First-principles data

With PBEsol, we obtain for Na3MoF6 (No. 225) (under 15 GPa pressure) a net spin moment of 0.30 μB/atom.
With PBE+U, we obtain for Mg2Co2Ta2O9 (No. 165) a net spin moment of 0.40 μB/atom.
Calculations on Ba2FeVO6 (No. 25) ((100) in-plane biaxial strain of -4.5%, no out-of-plane cell relaxation) with PBEsol yield a net spin moment of 0.31 μB/atom.
Calculations on MnCuSb (F-43m) with PBEsol (remark: not the ground state) yield a net spin moment of 1.41 μB/atom.
With r2SCAN, we obtain for TlFeGaF6 (No. 102) a net spin moment of 0.44 μB/atom.
Calculations on Fe2PtNi (No. 47) (-1.2% uniaxial strain parallel to [010]) with LDA yield a net spin moment of 1.56 μB/atom.
Calculations on Mn6InSb (No. 187) (FM state) with WC yield a net spin moment of 1.41 μB/atom.
With r2SCAN, we obtain for FePd (R-3m) a net spin moment of 1.68 μB/atom. Measurements on Fe0.5Pd0.5 (alloy, Fm-3m) find a saturation moment per atom of 1.604 μB.
Calculations on zinc-blende NiO with PBEsol yield a net spin moment of 0.86 μB/atom.
Calculations on Mn6AgAlC2 (No. 123) with r2SCAN yield a net spin moment of 1.95 μB/atom.
With r2SCAN, we obtain for Co3BAsO7 (No. 8) a net spin moment of 0.00 μB/atom.
Calculations on MnNiP (No. 189) (+3% (0001) biaxial strain) with TPSS yield a net spin moment of 0.79 μB/atom.